GaInO$_3$ II was studied in DFT (LDA), where its lattice constant a equals 3.300 Å, its lattice constant c equals 11.95 Å, its density equals 6.854 g/cm³ and its mean distance to the nearest neighbour equals 1.974 Å. In experiments on it, a = 3.31, c = 12.039 Å (diffraction).
Within DFT (PBEsol), Pt$_6$CoMn (P4mm, no. 99) is found to have a lattice constant a of 3.851 Å, a lattice constant c of 7.714 Å, a density of 18.64 g/cm³ and a mean distance to the nearest neighbour of 2.705 Å.
SnCuO$_2$ (P4mm, no. 99) (-1.2% biaxial strain in the (001) plane) was studied in PBE+D3(BJ), where its lattice constant a equals 3.784 Å, its mean distance to the nearest neighbour equals 2.010 Å, its shortest distance from O to its first shell of neighbours equals 1.929 Å and its longest distance from O to its first shell of neighbours equals 1.929 Å.
Within DFT (PBE), body-centered cubic V is found to have a lattice constant a of 2.997 Å, a density of 6.286 g/cm³ and a mean distance to the nearest neighbour of 2.595 Å. Measurements on V (Im-3m) find a = 3.029 Å (polycrystal, X-ray diffraction) and a density of 6100 kg/m³ (at STP).
CrB-type CaSi (Cmcm) was studied in DFT (PBE), where its lattice constant a equals 4.544 Å, its lattice constant b equals 10.76 Å, its lattice constant c equals 3.902 Å, its density equals 2.372 g/cm³, its mean distance to the nearest neighbour equals 2.771 Å and its shortest distance from Ca to its first shell of neighbours equals 3.088 Å. Measurements on it find a = 4.59, b = 10.795, c = 3.91 Å (diffraction, on the paper's own axes) and a density of 2.386 g/cm³ (X-ray).
Within DFT (PBEsol), Ga$_2$InAs$_2$Sb (P3m1, no. 156) (+4.5% biaxial strain in the (0001) plane) is found to have a lattice constant a of 4.407 Å, a lattice constant c of 10.10 Å, a density of 5.140 g/cm³, a mean distance to the nearest neighbour of 2.583 Å, a shortest distance from As to its first shell of neighbours of 2.468 Å and a longest distance from As to its first shell of neighbours of 2.675 Å.
Ge2SiN4 (Cc) was studied in DFT (PBEsol), where its lattice constant a equals 6.731 Å, its lattice constant b equals 9.451 Å, its lattice constant c equals 5.789 Å, its density equals 5.078 g/cm³, its mean distance to the nearest neighbour equals 1.782 Å and its β of the conventional cell equals 125.4 °.
PbLi$_8$O$_6$ (R$\bar{3}$, no. 148) (at 2.5 GPa) was studied in DFT (r2SCAN), where its lattice constant a equals 5.475 Å, its lattice constant c equals 15.49 Å, its density equals 4.445 g/cm³, its mean distance to the nearest neighbour equals 1.913 Å and its mean distance from the Pb site to its 6 nearest neighbours equals 2.184 Å. Experimentally, PbLi8O6 (R-3) at ambient pressure has a = 5.543, c = 15.63 Å (diffraction).
Within DFT (r2SCAN), Mg$_2$STe (P4/mmm, no. 123) (at 8 GPa) is found to have a lattice constant a of 3.844 Å, a lattice constant c of 5.399 Å, a density of 4.335 g/cm³, a mean distance to the nearest neighbour of 2.699 Å, a shortest distance from Te to its first shell of neighbours of 2.699 Å and a longest distance from Te to its first shell of neighbours of 2.718 Å.
GeSiO$_4$ (R$\bar{3}$m, no. 166) was studied in DFT (PBE), where its lattice constant a equals 5.462 Å, its density equals 2.373 g/cm³ and its mean distance to the nearest neighbour equals 1.644 Å.
Within PBE+U, LuAgMnO4 (Pbcm) is found to have a lattice constant a of 12.12 Å, a lattice constant b of 5.558 Å and a lattice constant c of 5.410 Å.
In4Se3S (P3m1) (-2% biaxial strain in the (0001) plane) was studied in PBE+D3(BJ), where its lattice constant a equals 3.907 Å, its lattice constant c equals 16.66 Å, its density equals 5.490 g/cm³, its mean distance to the nearest neighbour equals 2.606 Å, its shortest distance from Se to its first shell of neighbours equals 2.627 Å and its longest distance from Se to its first shell of neighbours equals 2.630 Å.
Within DFT (PBE), Bi$_2$SnTe$_4$ (I$\bar{4}$m2, no. 119) (at 4 GPa) is found to have a lattice constant a of 6.165 Å, a lattice constant c of 12.13 Å, a density of 7.545 g/cm³ and a mean distance to the nearest neighbour of 3.049 Å. As measured, Bi2SnTe4 (trigonal, R-3m) at ambient pressure has a density of 7.49 g/cm³ (calculated from lattice parameters).
Within DFT (LDA), TaTiHfN$_3$ (P$\bar{3}$m1, no. 164) is found to have a lattice constant a of 3.064 Å, a lattice constant c of 15.02 Å, a density of 12.22 g/cm³, a mean distance to the nearest neighbour of 2.153 Å, a shortest distance from Ta to its first shell of neighbours of 2.163 Å and a longest distance from Ta to its first shell of neighbours of 2.182 Å.
HfZrN2 (P-6m2) was studied in DFT (PBEsol), where its lattice constant a equals 3.142 Å, its lattice constant c equals 5.412 Å, its density equals 10.69 g/cm³, its mean distance to the nearest neighbour equals 2.256 Å, its shortest distance from Hf to its first shell of neighbours equals 2.250 Å and its longest distance from Hf to its first shell of neighbours equals 2.250 Å.
SrBaRu2O6 (Fm-3m) (at 4 GPa) was studied in DFT (PBE), where its lattice constant a equals 7.944 Å, its density equals 6.931 g/cm³, its mean distance to the nearest neighbour equals 2.151 Å, its shortest distance from O to its first shell of neighbours equals 1.986 Å, its longest distance from O to its first shell of neighbours equals 1.986 Å and its change in volume equals -2.298 %.